ruthenium diselenide (space group P42/mnm) by HSE06 -> N(E) within ~0.2 eV of EF 0.347 states/eV per atom
CsKBrI (space group R3m), +1% uniaxial strain along [0001] by SCAN+rVV10 -> strain energy 0.137 meV/atom, applied uniaxial stress (σ > 0 for tension) 0.106 GPa
monoclinic hafnium oxide, (010) plane strained biaxially by -2% by PBEsol -> strain energy 8.143 meV/atom, half-trace of the in-plane stress tensor (compression negative) -5.582 GPa
MgGeN2 (space group Cm) by HSE06 -> calculated minimum vertical band gap 2.808 eV; vs experimental value: MgGeN2 (Pna21): band gap 4.28 eV (film, optical transmittance)
Ga3AlN4 (space group R3m), -0.8% uniaxial strain parallel to [11-20] by PBEsol -> minimum optical phonon frequency ω_min at the Γ point (imaginary modes negative) 102.1 cm-1
Ba2CaScSb2 (space group P-4m2) by HSE12s (remark: doubtful: the average over energy may be far from the value at the Fermi level itself, and can even change the other way) -> N(E) within ~0.4 eV of EF 0.992 states/eV per atom
H5NCl2 (space group Imm2), at 8 GPa by HSE06+D3 -> length of lattice vector a 5.083 Å, b-axis length 5.252 Å, lattice parameter c 6.350 Å, mass per unit volume 1.762 g/cm3, avg. NN distance rNN 1.205 Å, smallest first-neighbour distance of hydrogen 1.024 Å
CuV2O6 (space group P-1), -1% uniaxial strain along [001] by PBEsol -> highest spin moment of any atom 0.560 μ_B, strain energy 0.222 meV/atom, applied uniaxial stress (σ > 0 for tension) -0.550 GPa; vs experimental value: CuV2O6 (P-1): ordered moment 0.72 μB (for Cu, assuming one of two possible magnetic structures, extrapolated to 0 K, by neutron diffraction, on a powder)